Computed values

* CN2Re5 (space group P-6m2): r2SCAN net magnetic moment 0.00 μB/atom
* Ca2NiCoN2 (space group P42/mnm): r2SCAN net magnetic moment 0.17 μB/atom
* Ba2CuNb2O10Ta (space group P4/mmm): r2SCAN density 5.64 g/cm³, energy above competing phases 67 meV/atom, cohesive energy 6.45 eV/atom
* Be2GaN4P (space group Pmn21): an optimally tuned hybrid with spin-orbit coupling calculated band gap 6.92 eV
* Mg4NiO5 (space group Fdd2): r2SCAN volume 9.4 Å³/atom
* RhTe2 (space group C2/m): r2SCAN+rVV10 formation energy -0.48 eV/atom
* Mn2IrAu (space group P4/mmm), (102) surface, slab: large: RPBE adsorption energy of N by RPBE -0.13 eV
* Cs8I6Pd (space group I4/mmm), (310)-oriented surface: r2SCAN+rVV10 surface energy 0.26 J/m2
* As5Au2CsLa8Sn2Te2 (space group R-3m): r2SCAN+rVV10 density 6.66 g/cm³, energy above competing phases 40 meV/atom, cohesive energy 4.99 eV/atom, states at Fermi level 0.24 per eV per atom
* tetragonal Cu2S: r2SCAN shear modulus 32 GPa, Young's modulus 87 GPa
* Li4O12Ti5 (space group C2/c): HSE06 calculated band gap 4.43 eV; vs experiment: Li4O12Ti5 (alloy, Fd-3m): band gap 3.14 eV (film, 295 K, spectroscopic ellipsometry)
* FeOs (space group P4/mmm), no spin: r2SCAN density 16.86 g/cm³, cohesive energy 5.94 eV/atom, states at Fermi level 1.177 per eV per atom
* BCoW (space group Pnma): r2SCAN+rVV10 volume 10.0 Å³/atom; vs experiment: volume 10.20 Å³/atom (diffraction)
* InMgNiO6Ta (space group R3), ion: Cu, by: interstitial, directions: 1: r2SCAN (on a learned potential's structures, which DFT didn't relax again where its forces were small, with any size correction from that potential's own relaxations) migration barrier for interstitial Cu along the easiest path 1.10 eV
* Cs2W2O7 (space group P21/c), Ba on Cs's site: the study of a defect in HSE06 (with r2SCAN's lattice and size correction) defect's donor level by HSE06, below the conduction-band bottom 0.49 eV, defect's deepest level by HSE06, from the nearer band edge 0.49 eV
* FeTcTi2 (space group P4/mmm): r2SCAN net magnetic moment 0.20 μB/atom
* AgBiCu15Ga8Al7Te32 (space group P-4): Slack's formula on r2SCAN's elastic constants lattice thermal conductivity at 300 K by Slack's formula 0.6 W/(m K)
* F31Ge16H (space group P1): r2SCAN+D4 formation energy -2.11 eV/atom
* O5SbV (space group C2/c), (110)-oriented surface: HSE06, with the vacuum from r2SCAN+rVV10 ionisation energy by HSE06 10.78 eV, electron affinity by HSE06 7.29 eV
* CsLi2NbS4 (space group Ama2): r2SCAN calculated band gap 2.75 eV
* NScTi (space group R-3m): r2SCAN (remark: the magnetic order is undecided) net magnetic moment 0.00 μB/atom
* B24Nb10TiV (space group P-6m2), (0001)-oriented surface: r2SCAN surface energy 3.00 J/m2
* N12P6SZn4 (space group I-43m): r2SCAN density 3.93 g/cm³, energy above competing phases -82 meV/atom, cohesive energy 4.45 eV/atom; vs experiment: density 3.86 g/cm³ (cubic, X-ray density from lattice parameter)
* ILa12Nb3O28 (space group Pm): r2SCAN density 6.19 g/cm³, energy above competing phases 32 meV/atom, cohesive energy 6.69 eV/atom
* La8Li2O26Si6 (space group P3): derived from HSE06, and from the study of self-trapping (r2SCAN, with the carrier's self-interaction removed) calculated band gap less the depth of the self-trapped hole's level 1.80 eV
* Li2O2Sr (space group P-3m1): r2SCAN+rVV10 density 3.74 g/cm³, energy above competing phases 72 meV/atom, cohesive energy 4.52 eV/atom
* Be4O7Zn3 (space group P21): r2SCAN shear modulus 96 GPa, Young's modulus 246 GPa
* La3LiSnTe3 (space group P21/m): r2SCAN net magnetic moment 0.00 μB/atom
* CsF (space group P63/mmc): r2SCAN density 4.68 g/cm³, energy above competing phases -347 meV/atom, cohesive energy 3.63 eV/atom; vs experiment: CsF (Fm-3m): density 4.65 g/cm³, cohesive energy 164.5 kcal/mol, or 3.567 eV per atom
* AgCuI2 (space group I-42d), Te on I's site: r2SCAN, against HSE06's band edges defect's deepest level, from the nearer band edge 0.33 eV, dopant acceptor level above the valence-band top 0.33 eV
* Ca2CdO3 (space group Fddd): r2SCAN net magnetic moment 0.00 μB/atom
* orthorhombic FeLuO3, neutral missing Lu atom: r2SCAN change of the net moment by a vacancy 1 μB